Simulation summary

Q: What does DFT (PBE) give for Al2MnNi (P4/mmm) (-1.5% equibiaxial strain in (100))?
A: The theoretical band gap is 0.00 eV.

Q: What does rigid-ion Morse (force field) give for SnGeSi4O12 (C2) (2 GPa)?
A: The volume is 13.3 Å³/atom.

Task: estimate the PET-OMAD-S (machine-learned potential) result for Al3As2Sb (P3m1).
Answer: volume 24.9 Å³/atom

Q: What does DFT-LDA give for CoCu (Cmmm)?
A: The density of states within about 0.2 eV of the Fermi level is 1.119 states/eV per atom, the mean Fermi velocity is 2.951 10⁵ m/s, the spin polarisation near the Fermi level is -65.23 % and the largest spin moment on one atom is 1.501 μB.

Q: What does DFT-LDA give for MoCo2Al (P4/mmm) (lattice fixed to that of TiCo2Al)?
A: The theoretical band gap is 0.00 eV.

Task: estimate the r2SCAN meta-GGA result for Ga3AsSb2 (I-4m2) (+1.2% uniaxial strain along [001]).
Answer: theoretical band gap 0.22 eV

Q: What does DFT (PBEsol) give for FeNiB2 (Imma) (+1.5% equibiaxial strain in (001))?
A: The longest distance from B to its first shell of neighbours is 2.153 Å and the strain normal to the (001) plane is -1.067 %.

Task: estimate the r2SCAN meta-GGA result for TaW (Cmmm).
Answer: volume 16.8 Å³/atom

Q: What does mBJ give for MgZnO2 (P3m1) (under biaxial strain of +2% in the (0001) plane, other dimensions fixed)?
A: The theoretical smallest direct gap is 3.197 eV.
In the lab, MgZnO2 (alloy, P63mc) shows a band gap of 4.5 eV (film).

Q: What does vdW-DF-C09 give for Co2Ag2In3Al3 (Pm) (under biaxial strain of -4.5% in the (001) plane, other dimensions fixed)?
A: The mean in-plane stress, positive in tension is -13.79 GPa.

Q: What does r2SCAN meta-GGA give for Th2Ag (I4/mcm)?
A: The volume is 28.0 Å³/atom.
Experimentally, it has a volume of 28.06 Å³/atom (diffraction).

Task: estimate the DFT (PBE) result for Co3Rh (R-3m).
Answer: mean Fermi velocity 2.977 10⁵ m/s, spin polarisation near the Fermi level -53.40 %, largest spin moment on one atom 1.799 μB, Drude plasma energy (mean over directions) 6.467 eV, Drude plasma energy (in the basal plane) 6.718 eV and Drude plasma energy (along c) 5.931 eV